Comparing methods with experiment: lattice constant a

tetragonal LiBO2. Calculations give 4.192 Å with GGA-PBEsol, 4.213 Å with GGA-PBE and 4.175 Å with r²SCAN. In the lab it is 4.196 Å (γ, X-ray diffraction).

cubic Ag2MoO4. Calculations give 9.431 Å with GGA-PBE, 9.3 Å with r2SCAN0, 9.385 Å with HSE06, 9.267 Å with AM05, 9.638 Å with RPBE, 9.353 Å with optB88-vdW, 9.218 Å with GGA-PBEsol and 9.069 Å with LDA. In the lab it is 9.279 Å (cubic), 9.28 Å (H1_1 (spinel type), diffraction), 9.313 Å (spinel type) and 9.26 Å (spinel).

Na3MoCl6 (P-31c). Calculations give 6.848 Å with r²SCAN. Measurements give 6.871 Å (single crystal, 293 K, single-crystal X-ray diffraction) and 6.871 Å (293 K, diffraction).

skutterudite LaOs4P12. Calculations give 8.139 Å with GGA-PBE and 8.072 Å with GGA-PBEsol. Experiment gives 8.084 Å (powder) and 8.093 Å (skutterudite).